| crystal | space group | method | formation energy per atom [eV per atom] | measured |
|---|---|---|---|---|
| KBH4 | P42/nmc, No. 137 | r²SCAN | -0.46 | KBH4 (cubic, Fm-3m): formation enthalpy = -227 kJ/mol |
| VHoO4 | I41/amd, No. 141 | HSE06 | -3.16 | - |
| Sn3CdCs2Se8 | P212121, No. 19 | r2SCAN+rVV10, corrected for spin-orbit coupling | -0.79 | - |
| OsSe2 | Pa-3, No. 205 | PBE0 | -0.36 | formation enthalpy = -28.7 kcal/mol (298 K) |
| post-perovskite PtCaO3 | - | vdW-DF3-opt2 | -1.80 | - |
| magnetite (Fe3O4) | Fd-3m | PBEsol | -1.27 | formation enthalpy = -1117.4 kJ/mol (magnetite, 298.15 K) |
| thiospinel Cr2ZnS4 | - | LAK | -1.12 | - |
| NaCl-type KBr | - | r²SCAN | -1.99 | formation enthalpy = -393.9 kJ/mol (compiled standard enthalpy) |
| In4Ba5Te4S7 | Imm2, No. 44 | PBE+D3 | -1.35 | - |
| Ni2TmB2C | I4/mmm, No. 139 | RPBE | -0.49 | - |
| L12 ZrRh3 | Pm-3m | r2SCAN+D4 | -0.72 | - |
| rock-salt KI | - | revPBE+D3 | -1.54 | formation enthalpy = -78.88 kcal/mol (298 K) |
| Th2S3 | Pnma, No. 62 | vdW-DF2 | -2.10 | formation enthalpy = -1083.7 kJ/mol (298 K) |
| Ca3Fe2Si3O12 | Ia-3d | BEEF-vdW | -2.60 | formation enthalpy = -5775 kJ/mol (andradite, 298 K) |
| lorándite TlAsS2 | - | PBEsol | -0.25 | - |
| InSb2S4Cl | C2/m, No. 12 | r²SCAN | -0.59 | - |
| ZnIn2Te4 | I-4 | vdW-DF2 | -0.40 | - |
| defect chalcopyrite ZnGa2Se4 | I-4 | optB88-vdW | -0.65 | - |
| Th3N4 | R-3m, No. 166 | B3LYP | -1.79 | formation enthalpy = -1298 kJ/mol (298 K) |
| Gd3Ga5O12 | Ia-3d | r2SCAN+D4 | -2.82 | - |
| full-Heusler SnNbNi2 | - | r2SCAN+rVV10, corrected for spin-orbit coupling | -0.22 | - |
| C1b NiMnSb | - | r2SCAN+rVV10 | -0.38 | - |
| CdCl2 | R-3m | PBE | -1.14 | formation enthalpy = -391.5 kJ/mol, or -1.353 eV/atom (C19, 298.15 K) |
| pyrite-type SiP2 | Pa-3 | r²SCAN | -0.14 | - |
| thenardite (Na2SO4) | Fddd | B3LYP | -1.90 | formation enthalpy = -1387 kJ/mol (thenardite) |
| perovskite NiKF3 | Pm-3m, No. 221 | RPBE | -2.12 | - |
| Ni3S2 | R32 | r²SCAN | -0.43 | formation enthalpy = -216.3 kJ/mol, or -0.4484 eV/atom (hexagonal, 298 K) |
| Ni3Ta | P21/m, No. 11 | r2SCAN+D4 | -0.33 | - |
| NbI5 | P-1 | PBE | -0.44 | NbI5 (phase not stated): formation enthalpy = -270.47 kJ/mol (298 K) |
| SrB6 | Pm-3m, No. 221 | r²SCAN | -0.53 | formation enthalpy = -50.4 kcal/mol (298 K) |
| tetragonal rutile SnO2 | - | LDA | -1.98 | formation enthalpy = -581 kJ/mol (cassiterite, 298 K) |
| B32 InLi | - | RPBE | -0.25 | - |